Calculated properties

Si12 Ti1 V4 Zr1 (P2, No. 3) by MACE-MPA-0 (machine-learned potential) → bulk modulus 180 GPa
Fe6 Mn1 Pt1 (P4/mmm, No. 123) by MACE-MPA-0 (machine-learned potential) → bulk modulus 131 GPa
Sb2Te3 (Pnma) by MACE-MPA-0+D3(BJ) (machine-learned potential) → bulk modulus 24 GPa; vs experiment: Sb2Te3 (alpha, rhombohedral, R-3m): bulk modulus 36.1 GPa (powder, equation of state from earlier experiments)
Ge1 Se1 Sn1 Te1 (R3m, No. 160) by DFT (PBE) → bulk modulus 32 GPa
Ga1 H6 Li1 Pd1 (P-31c, No. 163) by PET-MAD-S 1.6 (machine-learned potential) → bulk modulus 58 GPa
B3P2As (Cmc21) by DFT (PBEsol) → bulk modulus 160 GPa
Cr1 Nb1 O4 (Cmmm, No. 65) by PET-OMat-S (machine-learned potential) → bulk modulus 196 GPa; vs experiment: Cr1 Nb1 O4 (alloy, P42/mnm): bulk modulus 180 GPa
Ag1 Mo7 (C2/m, No. 12) by EAM (force field) → bulk modulus 214 GPa
Al1 As4 Ga6 P3 (R3m, No. 160) by GFN1-xTB (tight binding) → bulk modulus 63 GPa
In4 Mg1 O8 Zn1 (F-43m, No. 216) by DFT (PBE) → bulk modulus 133 GPa
fluorite-type PtGa2 (Fm-3m, No. 225) by DFT (PBEsol) → bulk modulus 130 GPa
wurtzite InSb (P63mc) by DFT (PBEsol) → bulk modulus 43 GPa; vs experiment: InSb (zincblende, F-43m): bulk modulus 46 GPa
Ru1 Se3 Sr1 (Pm-3m, No. 221) by SevenNet-l3i5 (machine-learned potential) → bulk modulus 61 GPa
TiTaCo6 (P4/mmm) by EAM (force field) → bulk modulus 185 GPa
N1 Ti1 (Fm-3m, No. 225), lattice parameters set to ScN values by r2SCAN meta-GGA → bulk modulus 122 GPa; vs experiment: unstrained N1 Ti1 (Fm-3m): bulk modulus 292 GPa
Pd (Fm-3m) by TPSS → bulk modulus 192 GPa; vs experiment: bulk modulus 180.8 GPa (fcc)
Nb1 V1 W2 (C2/m, No. 12) by SevenNet-l3i5 (machine-learned potential) → bulk modulus 252 GPa
YScIn2N4 (I4/mmm) by SevenNet-l3i5 (machine-learned potential) → bulk modulus 160 GPa
Te (Pm-3m) by DFT-LDA → bulk modulus 62 GPa; vs experiment: Te (trigonal, P3121): bulk modulus 22 GPa
inverse perovskite Ba3PbO (Pm-3m) by DFT (PBEsol) → bulk modulus 40 GPa
C3 Sc4 (R-3m, No. 166) by PET-MAD-S 1.6 (machine-learned potential) → bulk modulus 114 GPa; vs experiment: C3 Sc4 (I-43d): bulk modulus 157 GPa
BaTaO3 (Pm-3m) by DFT (PBEsol) → bulk modulus 196 GPa
O4 Si1 Sn1 (F-43m, No. 216) by SevenNet-0 (machine-learned potential) → bulk modulus 102 GPa
Cd1 Ni3 O4 (Pm-3m, No. 221) by CHGNet 0.3.0 (machine-learned potential) → bulk modulus 192 GPa
H1 Li1 Te1 (Pmc2_1, No. 26) by SevenNet-0 (machine-learned potential) → bulk modulus 19 GPa
Co1 Ge2 Si2 Zr1 (R3m, No. 160) by MACE-MPA-0 (machine-learned potential) → bulk modulus 116 GPa
Ru (Fm-3m) by r2SCAN meta-GGA → bulk modulus 333 GPa; vs experiment: Ru (P63/mmc): bulk modulus 320.8 GPa (300 K)
LaSb2As3 (P-6m2) by PET-OMAD-S (machine-learned potential) → bulk modulus 64 GPa
Mg (Fm-3m) by EAM (force field) → bulk modulus 38 GPa; vs experiment: Mg (hcp, P63/mmc): bulk modulus 35 GPa (298 K)
L12 NbCo3 (Pm-3m) by CHGNet 0.3.0 (machine-learned potential) → bulk modulus 211 GPa
Al2 Cu1 Ni1 (Imm2, No. 44) by PET-OMat-S (machine-learned potential) → bulk modulus 119 GPa
Al2 Cd1 S4 (Fd-3m, No. 227), lattice parameters set to ZnAl2S4 values by DFT (PBEsol) → bulk modulus 124 GPa; vs experiment: Al2 Cd1 S4 (defect chalcopyrite, I-4): bulk modulus 44.6 GPa (second-order Birch-Murnaghan fit, high-pressure X-ray diffraction)